Computed values

At the r2SCAN meta-GGA level, CsYCl₂Br₂ (space group R3m) shows a volume of 34.5 Å³/atom. At the HSE06 hybrid DFT level, CaCoNiSi2 (space group P42/mmc) shows a density of states within about 0.2 eV of the Fermi level of 0.530 states/eV per atom. At the r2SCAN meta-GGA level, Pt₆In (space group R-3) shows a density of 18.98 g/cm³, a mean distance to the nearest neighbour of 2.713 Å, a lattice constant a of 11.83 Å, a lattice constant c of 2.782 Å and a mean distance from the Pt site to its 14 nearest neighbours of 2.939 Å. According to r2SCAN meta-GGA, SnGe3Si6 (space group Imm2) (+0.75% shear strain between [001] and [010]) has a calculated smallest direct gap of 0.262 eV. At the HSE06 hybrid DFT level, RbMg₄Sb₃ (space group P4/mmm) (uniaxial strain ∥ [001]: +1%, transverse dimensions constant) shows a calculated smallest direct gap of 1.685 eV, a hole mass (harmonic mean over directions) of 0.544 m_e, an energy relative to the unstrained cell of 0.313 meV/atom and a uniaxial stress, positive in tension of 0.315 GPa. At the PET-OMAD-S (machine-learned potential) level, K₂PdS₂ (space group Immm) shows a shear modulus (Hill average) of 18.98 GPa, a Young's modulus (Hill average) of 48.34 GPa, a Poisson's ratio (Hill average) of 0.273, a longitudinal speed of sound in a polycrystal of 4.162 km/s, a transverse speed of sound in a polycrystal of 2.325 km/s and an elastic Debye temperature of 268.9 K. At the MS1 level, SrRh2SiGe (space group I4mm) (remark: doubtful: it includes the strain energy of another functional's geometry) shows an energy relative to the Cm structure of -1.30 meV/atom. According to r2SCAN meta-GGA, Cs₂SnH₅F (space group I4mm) has an onset of strong absorption (10 per μm) of 4.876 eV, a reflectance at 589 nm of 7.748 %, a refractive index at 589 nm of 1.771, an extinction coefficient at 589 nm of 0.000, a refractive index at 193 nm of 2.215 and an extinction coefficient at 193 nm of 0.927. At the r2SCAN meta-GGA level, chalcopyrite CuGaTe2 (space group I-42d) (-0.5% uniaxial strain along [110]) shows a hole mass (harmonic mean over directions) of 0.191 m_e, an energy relative to the unstrained cell of 0.166 meV/atom and a uniaxial stress, positive in tension of -0.387 GPa. When CuGaTe2 (I-42d) is measured, the hole mass is 0.65 m_e (powder, doped, 300 K, density-of-states mass from measured Seebeck and Hall data). According to r2SCAN meta-GGA, TaNbB4 (space group Pmmm) (remark: doubtful) has a density of states within about 0.4 eV of the Fermi level of 0.305 states/eV per atom. According to DFT (PBEsol), Ge₂N₂O (space group Cmc2₁) (ε_[010] = +2%, uniaxial) has a mean electron effective mass of 0.31 m_e. At the r2SCAN meta-GGA level, Ru3CoCu6Al2 (space group Cm) shows a density of states within about 0.4 eV of the Fermi level of 0.531 states/eV per atom, a spin polarisation near the Fermi level of -10.72 % and a largest spin moment on one atom of 2.051 μB. At the evGW@r2SCAN level, SiSn (space group P3m1) shows a calculated band gap of 0.97 eV. At the SevenNet-l3i5 (machine-learned potential) level, La₄Ta₂O₁₁ (space group P-1) shows a bulk modulus of 129 GPa. At the DFT (PBEsol) level, Zn₂GaAl (space group C2/m) (remark: without LO-TO splitting) shows a highest zone-center phonon frequency of 256 cm-1. According to MS1, Heusler TiFe₂Ga (remark: doubtful: the cells may differ in a second way, such as a distortion that only some of them made, so their differences needn't come from the stated change) has a density of states within about 0.2 eV of the Fermi level of 0.995 states/eV per atom. At the r2SCAN meta-GGA level, In3Ga2N3Sb2 (space group Imm2) shows a volume of 20.0 Å³/atom. At the MACE-MPA-0 (machine-learned potential) level, CrAg₅ (space group Cmmm) (remark: without LO-TO splitting) shows a highest zone-center phonon frequency of 171 cm-1. At the HSEsol level, Ag₂CaGe (space group Fm-3m) shows a calculated band gap of 0.00 eV. At the DFT (PBEsol) level, Cu₂PbS₂Te (space group Imm2) (under 1.5 GPa) shows a lattice constant a of 3.874 Å, a density of 6.520 g/cm³, a mean distance to the nearest neighbour of 2.362 Å, a shortest distance from Cu to its first shell of neighbours of 2.187 Å, a longest distance from Cu to its first shell of neighbours of 2.209 Å and a change in volume of -2.322 %. At the DFT-LDA level, Mg₄ZrAg₅ (space group P4/mmm) shows a formation energy of -0.24 eV/atom. According to HSE06 hybrid DFT, IrMo₄Al₅ (space group P4/mmm) has a lowest optical phonon at the zone centre (negative if imaginary) of 34.06 cm⁻¹. According to LAK, Ta₂WMoSe₈ (space group P-6m2) (ε_[11-20] = +1.6%, uniaxial) has a calculated band gap of 0.00 eV. At the DFT-LDA level, C₁₄H₁₄Cl₂N₂OZn (space group P-1) (under 1 GPa) (remark: doubtful) shows a mean electron effective mass of 5.48 m_e. According to PET-OMat-S (machine-learned potential), TiMo₄Co (space group C2/m) has a lowest optical phonon at the zone centre (negative if imaginary) of 127.8 cm⁻¹. According to r2SCAN+rVV10, Rb₂KNF₆ (space group Fm-3m) has a hole mass (harmonic mean over directions) of 1.960 m_e. At the r2SCAN meta-GGA level, Y2FeAu (space group P4/mmm) (+1.5% biaxial strain in the (001) plane) (remark: doubtful) shows an orbital moment of the most magnetic element of 0.038 μB, an energy relative to the unstrained cell of 4.518 meV/atom and a mean in-plane stress, positive in tension of 2.071 GPa. According to HSE06 hybrid DFT, Ba₆ZrO₈ (space group Fm-3m) has a bulk modulus of 80 GPa. According to DFT (PBEsol), Na2ThSb2 (space group P-3m1) has a volume of 30.9 Å³/atom. At the DFT-LDA level, CoNiCu₂ (space group P-6m2) (remark: doubtful: it includes the strain energy of another functional's geometry) shows a formation energy of 0.11 eV/atom. According to HSEsol, 6R-tantalum diselenide ((0001) in-plane biaxial strain of -1%) has a calculated band gap of 0.00 eV. In experiments on unstrained TaSe2 (2H, P63/mmc), the band gap is 0 eV (a metal, no gap). At the SevenNet-0 (machine-learned potential) level, Ga4P3F3 (space group Cm) shows a bulk modulus of 47 GPa.